Computed values

r²SCAN gives RbLuS2 (R-3m) a shear elastic modulus of 32 GPa and a Young's modulus of elasticity of 78 GPa.
HSE06 predicts that monoclinic TaNCl2 (P2_1/m) has a calculated energy gap of 3.19 eV.
r²SCAN gives trigonal Rh3CdInPb (P3m1) a cell volume per atom of 17.0 Å³ per atom.
r2SCAN+rVV10 predicts that tetragonal ThSeS (P4/nmm) has a cell volume per atom of 24.2 Å³ per atom.
r²SCAN gives trigonal Mg7Fe3O10 (P-3m1) an E_form of -2.46 eV per atom.
Measurements on Rb2PdF6 (Fm-3m) find a volume of 17.48 Å³/atom (diffraction). r²SCAN predicts that Rb2PdF6 (P63mc) has a cell volume per atom of 16.6 Å³ per atom.
In experiments on MgS (Fm-3m), the density is 2.68 g/cm³ (pycnometry) and the cohesive energy is 185 kcal/mol (298 K). r2SCAN+rVV10 predicts that B1 MgS has a density ρ of 2.68 g/cm³, an energy above the convex hull of competing phases of -846 meV per atom and a crystal binding energy relative to isolated atoms of 4.15 eV per atom.
PBE predicts that orthorhombic Cs2ScInSe4 (Fddd) has a density ρ of 3.85 g/cm³, an energy above the convex hull of competing phases of 10 meV per atom and a crystal binding energy relative to isolated atoms of 3.53 eV per atom.